DFT results

Q: What does SevenNet-0 (machine-learned potential) give for ZrHf2Ta2Co [I-4m2, no. 119] (remark: doubtful: it relaxed to a cell whose proportions differ from the given one's by over 8%)?
A: The shear modulus (VRH average) is 7.65 GPa, the VRH Young's modulus is 22.54 GPa, the max. Γ phonon freq. (computed cell) is 140.2 1/cm and the Poisson's ratio (Voigt–Reuss–Hill average) is 0.473.

Q: What does PET-MAD-S 1.6 (machine-learned potential) give for TiNbSb [I4mm, no. 107]?
A: The shear modulus (VRH average) is 73.36 GPa, the VRH Young's modulus is 186.8 GPa, the C11 is 232.0 GPa, the C12 is 115.7 GPa, the C13 is 64.92 GPa and the C33 is 279.9 GPa.

Q: What does PET-OMat-S (machine-learned potential) give for Mg3CdHg4Se8 [C2, no. 5] (remark: doubtful: it relaxed to a cell whose proportions differ from the given one's by over 8%)?
A: The shear modulus (VRH average) is 7.85 GPa, the VRH Young's modulus is 19.56 GPa, the max. Γ phonon freq. (computed cell) is 298.2 1/cm, the Poisson's ratio (Voigt–Reuss–Hill average) is 0.246, the polycrystalline longitudinal sound velocity is 1.983 km/s and the S-wave velocity of the polycrystalline material is 1.151 km/s.

Task: estimate the SevenNet-0 (machine-learned potential) result for NiPdAuZn3 [I4/mmm] (remark: doubtful: it relaxed to a cell whose proportions differ from the given one's by over 8%).
Answer: shear modulus (VRH average) 19.25 GPa, VRH Young's modulus 55.09 GPa, max. Γ phonon freq. (computed cell) 201.9 1/cm, mixing energy relative to NiAu2Zn3 and NiPd2Zn3 in the P4/mmm structure -10.58 meV/atom, Poisson's ratio (Voigt–Reuss–Hill average) 0.431 and polycrystalline longitudinal sound velocity 3.819 km/s

Task: estimate the EAM (force field) result for CoNi2 [P-3m1, no. 164].
Answer: shear modulus (VRH average) 77.54 GPa, VRH Young's modulus 203.3 GPa, C11 310.6 GPa, C12 126.6 GPa, C13 101.7 GPa and C33 332.2 GPa

Q: What does DFT-r2SCAN give for BaHBrCl [Pm]?
A: The shear modulus (VRH average) is 9.10 GPa, the VRH Young's modulus is 24.75 GPa, the mixing energy relative to BaHBr2 and BaHCl2 in the P2/m structure is 11.71 meV/atom, the Poisson's ratio (Voigt–Reuss–Hill average) is 0.360, the polycrystalline longitudinal sound velocity is 3.273 km/s and the S-wave velocity of the polycrystalline material is 1.530 km/s.

Task: estimate the MACE-MPA-0 (machine-learned potential) result for MgHfCuZn [F-43m, no. 216].
Answer: shear modulus (VRH average) 56.65 GPa, VRH Young's modulus 142.0 GPa, C11 148.1 GPa, C12 70.09 GPa, C44 72.72 GPa and Poisson's ratio (Voigt–Reuss–Hill average) 0.254

Task: estimate the SevenNet-0 (machine-learned potential) result for La2NiSb [Pnma, no. 62].
Answer: shear modulus (VRH average) 14.82 GPa, VRH Young's modulus 40.87 GPa, Poisson's ratio (Voigt–Reuss–Hill average) 0.379, polycrystalline longitudinal sound velocity 3.324 km/s, S-wave velocity of the polycrystalline material 1.468 km/s and Debye temperature (elastic) 163.1 K

Q: What does SevenNet-l3i5 (machine-learned potential) give for Sr4TiRuO8 [Cmmm, no. 65]?
A: The shear modulus (VRH average) is 60.87 GPa, the VRH Young's modulus is 157.1 GPa, the max. Γ phonon freq. (computed cell) is 753.3 1/cm, the mixing energy relative to Sr2TiO4 and Sr2RuO4 in the I4/mmm structure is -6.743 meV/atom, the Poisson's ratio (Voigt–Reuss–Hill average) is 0.290 and the polycrystalline longitudinal sound velocity is 6.234 km/s.

Task: estimate the PET-OMAD-S (machine-learned potential) result for Ag2HgGeTeS3 [P1, no. 1].
Answer: shear modulus (VRH average) 12.99 GPa, VRH Young's modulus 33.99 GPa, max. Γ phonon freq. (computed cell) 342.5 1/cm, mixing energy relative to Ag2HgGeTe4 and Ag2HgGeS4 in the I-4 structure 14.91 meV/atom, Poisson's ratio (Voigt–Reuss–Hill average) 0.308 and polycrystalline longitudinal sound velocity 2.774 km/s

Task: estimate the PET-OMat-S (machine-learned potential) result for KNa2P [Fm-3m, no. 225].
Answer: shear modulus (VRH average) 11.65 GPa, VRH Young's modulus 29.69 GPa, C11 36.15 GPa, C12 14.86 GPa, C44 12.37 GPa and Poisson's ratio (Voigt–Reuss–Hill average) 0.275

Task: estimate the PET-OMat-S (machine-learned potential) result for MgScPt [P-62m, no. 189].
Answer: shear modulus (VRH average) 24.11 GPa, VRH Young's modulus 66.61 GPa, C11 120.2 GPa, C12 86.59 GPa, C13 80.53 GPa and C33 109.6 GPa

Q: What does PET-OMat-S+D3(BJ) (machine-learned potential) give for CdPSe2S [C2/m, no. 12]?
A: The shear modulus (VRH average) is 12.92 GPa, the VRH Young's modulus is 33.27 GPa and the Poisson's ratio (Voigt–Reuss–Hill average) is 0.288.

Task: estimate the PET-OMAD-S (machine-learned potential) result for Nb12TaMo3 [Amm2].
Answer: shear modulus (VRH average) 33.24 GPa, VRH Young's modulus 93.50 GPa, max. Γ phonon freq. (computed cell) 233.4 1/cm, mixing energy relative to Nb3Mo and Nb3Ta in the I4/mmm structure -2.019 meV/atom, Poisson's ratio (Voigt–Reuss–Hill average) 0.406 and polycrystalline longitudinal sound velocity 4.678 km/s

Q: What does MACE-MPA-0 (machine-learned potential) give for LaRhCuZn [R3m, no. 160]?
A: The shear modulus (VRH average) is 22.65 GPa, the VRH Young's modulus is 61.03 GPa, the C11 is 99.02 GPa, the C12 is 43.72 GPa, the C13 is 51.60 GPa and the C33 is 111.2 GPa.

Q: What does EAM (force field) give for TaW4Mo5 [P4/mmm, no. 123]?
A: The shear modulus (VRH average) is 126.7 GPa, the VRH Young's modulus is 330.3 GPa, the C11 is 452.5 GPa, the C12 is 194.6 GPa, the C13 is 194.6 GPa and the C33 is 448.2 GPa.

Q: What does PET-MAD-S 1.6 (machine-learned potential) give for RaCd2P2 [I4/mmm, no. 139]?
A: The shear modulus (VRH average) is 20.63 GPa, the VRH Young's modulus is 53.84 GPa, the C11 is 98.74 GPa, the C12 is 25.23 GPa, the C13 is 23.27 GPa and the C33 is 75.72 GPa.

Q: What does MACE-MPA-0 (machine-learned potential) give for Ba2Zn2Al [C2/m]?
A: The shear modulus (VRH average) is 6.78 GPa, the VRH Young's modulus is 18.28 GPa, the Poisson's ratio (Voigt–Reuss–Hill average) is 0.349, the polycrystalline longitudinal sound velocity is 2.478 km/s, the S-wave velocity of the polycrystalline material is 1.194 km/s and the Debye temperature (elastic) is 128.3 K.

Task: estimate the DFT-PBEsol result for Ba4Bi2S [C2/m].
Answer: shear modulus (VRH average) 14.89 GPa, VRH Young's modulus 37.70 GPa, Poisson's ratio (Voigt–Reuss–Hill average) 0.266, polycrystalline longitudinal sound velocity 2.778 km/s and S-wave velocity of the polycrystalline material 1.568 km/s

Task: estimate the PET-MAD-S 1.6 (machine-learned potential) result for Zr5Ti3Se8 [Cm].
Answer: shear modulus (VRH average) 60.27 GPa, VRH Young's modulus 150.7 GPa, max. Γ phonon freq. (computed cell) 258.6 1/cm, Poisson's ratio (Voigt–Reuss–Hill average) 0.250, polycrystalline longitudinal sound velocity 5.272 km/s and S-wave velocity of the polycrystalline material 3.044 km/s

Task: estimate the PET-OMAD-S (machine-learned potential) result for KNaLiRhH6 [F-43m].
Answer: shear modulus (VRH average) 24.63 GPa, VRH Young's modulus 60.11 GPa, max. Γ phonon freq. (computed cell) 1908 1/cm, mixing energy relative to Na2LiRhH6 and K2LiRhH6 in the Fm-3m structure 11.94 meV/atom, Poisson's ratio (Voigt–Reuss–Hill average) 0.220 and polycrystalline longitudinal sound velocity 4.975 km/s

Q: What does SevenNet-l3i5 (machine-learned potential) give for NdIrInAl3Ga [Fmmm, no. 69] (remark: not the ground state)?
A: The shear modulus (VRH average) is 34.97 GPa, the VRH Young's modulus is 92.66 GPa, the max. Γ phonon freq. (computed cell) is 329.9 1/cm, the mixing energy relative to NdIrInGa4 and NdIrInAl4 in the P4/mmm structure is -0.482 meV/atom, the Poisson's ratio (Voigt–Reuss–Hill average) is 0.325 and the polycrystalline longitudinal sound velocity is 4.335 km/s.

Q: What does PET-MAD-S 1.6 (machine-learned potential) give for Y2O3 [C2/m]?
A: The shear modulus (VRH average) is 46.49 GPa, the VRH Young's modulus is 125.8 GPa, the Poisson's ratio (Voigt–Reuss–Hill average) is 0.353, the polycrystalline longitudinal sound velocity is 6.089 km/s, the S-wave velocity of the polycrystalline material is 2.902 km/s and the Debye temperature (elastic) is 407.3 K.
Experiment gives Y2O3 (Ia-3) a Young's modulus of 174 GPa (ceramic) and a longitudinal speed of sound of 6.931 km/s (polycrystal, 99.7% dense, ultrasonic). Experiment gives Y2O3 (bixbyite, Ia-3) a Debye temperature of 460 K. Experiment gives Y2O3 (cubic, Ia-3) a shear modulus of 65.5 GPa (polycrystal, 298 K, resonance), a Poisson's ratio of 0.29 (polycrystal) and a transverse speed of sound of 3.609 km/s (polycrystal, 298 K, resonance).

Q: What does DFT-PBEsol give for barium zincate (BaZnO2) [Cmcm, no. 63]?
A: The shear modulus (VRH average) is 47.57 GPa, the VRH Young's modulus is 123.3 GPa, the Poisson's ratio (Voigt–Reuss–Hill average) is 0.296, the polycrystalline longitudinal sound velocity is 5.054 km/s, the S-wave velocity of the polycrystalline material is 2.718 km/s and the Debye temperature (elastic) is 365.3 K.

Q: What does SevenNet-l3i5 (machine-learned potential) give for Cs4RhO4 [C2/m, no. 12]?
A: The shear modulus (VRH average) is 10.11 GPa, the VRH Young's modulus is 26.76 GPa, the Poisson's ratio (Voigt–Reuss–Hill average) is 0.324, the polycrystalline longitudinal sound velocity is 2.768 km/s, the S-wave velocity of the polycrystalline material is 1.413 km/s and the Debye temperature (elastic) is 160.2 K.

Task: estimate the MACE-MPA-0 (machine-learned potential) result for Ti4TaN4 [I4/m, no. 87].
Answer: shear modulus (VRH average) 141.6 GPa, VRH Young's modulus 354.4 GPa, C11 444.2 GPa, C12 144.5 GPa, C13 124.2 GPa and C33 464.0 GPa

Task: estimate the DFT-HSE06 result for Rb2PdH2 [I4/mmm, no. 139].
Answer: shear modulus (VRH average) 8.12 GPa, VRH Young's modulus 20.70 GPa, C11 28.55 GPa, C12 10.37 GPa, C13 7.03 GPa and C33 31.86 GPa

Q: What does MACE-MPA-0 (machine-learned potential) give for MnAgIn2Se2S2 [Fmm2]?
A: The shear modulus (VRH average) is 8.52 GPa, the VRH Young's modulus is 23.88 GPa, the max. Γ phonon freq. (computed cell) is 283.9 1/cm, the mixing energy relative to MnAgIn2Se4 and MnAgIn2S4 in the I-42m structure is 6.862 meV/atom, the Poisson's ratio (Voigt–Reuss–Hill average) is 0.402 and the polycrystalline longitudinal sound velocity is 3.305 km/s.

Task: estimate the PET-MAD-S 1.6 (machine-learned potential) result for Nb3Cu2 [I4/mmm, no. 139].
Answer: shear modulus (VRH average) 43.44 GPa, VRH Young's modulus 118.7 GPa, C11 185.7 GPa, C12 150.7 GPa, C13 105.3 GPa and C33 236.8 GPa

Task: estimate the PET-OMat-S (machine-learned potential) result for CoPtCu3 [Cm, no. 8].
Answer: shear modulus (VRH average) 66.18 GPa, VRH Young's modulus 175.6 GPa, Poisson's ratio (Voigt–Reuss–Hill average) 0.327, polycrystalline longitudinal sound velocity 4.694 km/s, S-wave velocity of the polycrystalline material 2.381 km/s and Debye temperature (elastic) 341.0 K

Task: estimate the MACE-MPA-0+D3(BJ) (machine-learned potential) result for In8P5As3 [Cm].
Answer: shear modulus (VRH average) 25.47 GPa, VRH Young's modulus 67.84 GPa, Poisson's ratio (Voigt–Reuss–Hill average) 0.332 and calculated Vickers hardness (empirical relation) 3.846 GPa

Task: estimate the MACE-MPA-0 (machine-learned potential) result for Ta4ReWMn2 [Pmm2, no. 25].
Answer: shear modulus (VRH average) 126.7 GPa, VRH Young's modulus 333.4 GPa, max. Γ phonon freq. (computed cell) 269.1 1/cm, mixing energy relative to Ta2WMn and Ta2ReMn in the Pmma structure -7.156 meV/atom, Poisson's ratio (Voigt–Reuss–Hill average) 0.316 and polycrystalline longitudinal sound velocity 5.439 km/s